[hybrid DFT (HSE06)] tetragonal ordered CuIn0.2Al0.8 (space group P4/mmm): formation energy from the elements = -0.11 eV per atom
[sX-LDA] Rb2AgNbO4 (space group I-4): calculated bandgap = 3.70 eV
[optB88-vdW] Ni5Al3 (space group Cmmm), +3% biaxial strain in the (010) plane: mean atomic volume = 11.9 Å3/atom
[DFT (PBEsol)] WCo (space group P4/mmm): mean atomic volume = 12.7 Å3/atom
[hybrid DFT (HSE06)] cubic ordered Cs0.5Rb0.5VP2 (space group F-43m): formation energy from the elements = -0.35 eV per atom
[DFT (PBEsol)] monoclinic ordered Ba1.5Sr0.5ZnAsSb (space group Pm): frequency of the lowest Γ-point optical mode (negative values denote imaginary frequencies) = 36.22 cm^-1
[DFT (PBEsol)] Hf4PdPt3Ge4 (space group P-43m) (remark: doubtful): total (electronic + ionic) dielectric constant = 20.6
[DFT-LDA] hexagonal close-packed zinc, started as hcp: density of states within about 0.2 eV of the Fermi energy = 0.186 states/eV per atom, mean magnitude of the group velocity on the Fermi surface = 14.44 10⁵ m/s, ħω_p (directional average) = 9.221 eV, Drude ħω_p (ab-plane component) = 8.620 eV, ħω_p,c = 10.32 eV, direction-averaged ρλ = 9.135 10⁻¹⁶ Ω m² [experiment: plasma energy = 10 eV, plasma energy = 10.01 eV]
[vdW-DF-cx] rhombohedral PbSnO3 (lead metastannate) (space group R-3), on the lattice of CdSnO3: calculated bandgap = 1.93 eV [experiment: unstrained PbSnO3 (Fd-3m): band gap = 2.8 eV (powder, UV-vis diffuse reflectance)]
[MS-B86bl] trigonal Y2TiAl9 intermetallic (space group P-3m1): calculated bandgap = 0.00 eV
[GFN1-xTB (tight binding)] GaAlP2 (space group P-4m2), -2.4% biaxial strain in the (110) plane: mean atomic volume = 21.4 Å3/atom
[DFT (PBEsol)] tetragonal ordered Cd0.8Hg0.2S0.8Te0.2 (space group I-4m2): elastic constant C33 = 65.42 GPa, elastic constant C44 = 21.98 GPa, isotropic Poisson ratio (VRH) = 0.370, longitudinal wave speed cL in a polycrystal = 3.697 km/s, transverse wave speed cT in a polycrystalline solid = 1.681 km/s, Debye temperature from elastic constants = 189.2 K
[MACE-MPA-0 (machine-learned potential)] tetragonal ordered Mg0.2Zn0.8O (space group I4/mmm): mean atomic volume = 10.1 Å3/atom
[MACE-MPA-0 (machine-learned potential)] orthorhombic Rh2Pt intermetallic (space group Immm): frequency of the lowest Γ-point optical mode (negative values denote imaginary frequencies) = 116.4 cm^-1
[DFT (r2SCAN)] tetragonal NiMgZn5 intermetallic (space group P4/mmm): density = 6.425 g/cc, average distance from each atom to its closest neighbor = 2.520 Å, length of lattice vector a = 4.106 Å, lattice parameter c = 6.283 Å, mean distance d_avg of the 12 nearest atoms from the Mg site = 2.815 Å
[DFT-LDA] orthorhombic HfPt2 intermetallic (space group Cmcm): density of states within about 0.2 eV of the Fermi energy = 0.607 states/eV per atom
[hybrid DFT (HSE06)] monoclinic strontium titanium tin oxide Sr2TiSnO6 (space group C2/m): formation energy from the elements = -2.77 eV per atom
[optB86b-vdW] tetragonal magnesium tantalum nitride MgTaN2 (space group I4_1/amd): density of states within about 0.2 eV of the Fermi energy = 0.216 states/eV per atom
[DFT (r2SCAN)] monoclinic ordered Pb2MgS1.5Se1.5 (space group C2/m): density = 6.649 g/cc, average distance from each atom to its closest neighbor = 2.789 Å, length of lattice vector a = 7.185 Å, b = 12.56 Å, lattice parameter c = 7.191 Å, conventional unit cell angle β = 111.3 degrees
[HSE06+D3(BJ)] InGa3TeSe2S (space group Cm): calculated bandgap = 1.50 eV
[DFT (PBEsol)] hexagonal BaCd5 intermetallic (space group P6/mmm): G_VRH = 22.47 GPa, Hill-averaged Young's modulus = 58.21 GPa, elastic constant C11 = 68.81 GPa, elastic constant C12 = 32.31 GPa, elastic constant C13 = 33.27 GPa, elastic constant C33 = 96.98 GPa
[DFT (r2SCAN)] tetragonal Mg3Cu2In intermetallic (space group P4/mmm), +1.5% biaxial strain in the (001) plane (remark: doubtful: the k-mesh, or the interpolation on it, may be too coarse): length of lattice vector a = 3.145 Å, lattice parameter c = 10.73 Å, longest In bond length in the first coordination shell = 3.178 Å, out-of-plane strain ε⊥ for the (001) orientation = -3.026 %
[DFT (r2SCAN)] monoclinic Sc2SiGeO7 (space group Cm), -2.25% biaxial strain in the (001) plane (remark: without LO-TO splitting): ω_max(Γ) = 1116 cm^-1
[BEEF-vdW] tetragonal Y2PdRh intermetallic (space group P4/mmm): mean atomic volume = 21.2 Å3/atom